Q: What does SevenNet-l3i5+D3(BJ) (machine-learned potential) give for rhombohedral ZrSi<sub>4</sub>C<sub>5</sub> (R3m, rhombohedral)?
A: The elastic stiffness coefficient c<sub>44</sub> is 5.68 GPa and the Poisson's ratio (Voigt–Reuss–Hill average) is 0.394.

Q: What does PBE0 give for rhombohedral Sc<sub>3</sub>GaO<sub>6</sub> (R3, rhombohedral)?
A: The theoretical direct gap E<sub>g</sub>,dir is 6.740 eV.

Task: estimate the DFT-PBEsol result for rhombohedral Li<sub>8</sub>GeO<sub>6</sub> (R-3, rhombohedral) (+0.8% equibiaxial strain in (0001)).
Answer: theoretical bandgap 4.2 eV

Task: estimate the GFN1-xTB (tight binding) result for In2Ga5N7 (I-4m2).
Answer: lowest zone-centre optic mode frequency (negative when imaginary) 54.63 1/cm

Task: estimate the DFT (r2SCAN) result for rutile-type cobalt difluoride.
Answer: cell volume per atom 12 A^3/atom
Experiment gives it a volume of 11.68 Å³/atom (293 K, diffraction).

Q: What does DFT-PBEsol give for L12 Fe<sub>3</sub>Ni (Pm-3m, cubic) (-1.2% equibiaxial strain in (111))?
A: The magnetic moment per atom is 1.4 μB per atom.

Task: estimate the GW (G0W0 from PBE) result for Zn₃SSeTe (#156) (biaxially strained by +0.75% in the (0001) plane).
Answer: theoretical bandgap 0.9 eV

Q: What does DFT-PBE give for Ni5Si3 (Cmmm)?
A: The cell volume per atom is 11 A^3/atom.

Q: What does GFN1-xTB (tight binding) give for titanium mononitride (TiN) (+1.5% biaxial strain in (110), no Poisson relaxation)?
A: The E(ε) − E(0) is 8.171 meV/atom and the direction-averaged in-plane stress σ<sub>ip</sub> (positive for tension) is 7.482 GPa.

Q: What does DFT (r2SCAN) give for cubic MgAg<sub>2</sub>In (Fm-3m, cubic)?
A: The density of states N(E) averaged over approximately E<sub>F</sub> ± 0.2 eV is 0.195 states/eV per atom and the average Fermi velocity is 14.94 10⁵ m/s.

Task: estimate the PET-OMAD-S (machine-learned potential) result for GaB2N2Sb (P3m1).
Answer: elastic stiffness coefficient c<sub>11</sub> -452.7 GPa, elastic stiffness coefficient c<sub>12</sub> 782.1 GPa, elastic stiffness coefficient c<sub>13</sub> 73.47 GPa, elastic stiffness coefficient c<sub>33</sub> 333.0 GPa and elastic stiffness coefficient c<sub>44</sub> -8.49 GPa

Q: What does DFT (r2SCAN) give for orthorhombic ordered In<sub>0.25</sub>Ga<sub>0.5</sub>Al<sub>0.25</sub>Sb (Pmm2, orthorhombic) (2 GPa)?
A: The longest Ga bond length in the first coordination shell is 2.645 Å and the ΔV/V<sub>0</sub> is -3.524 %.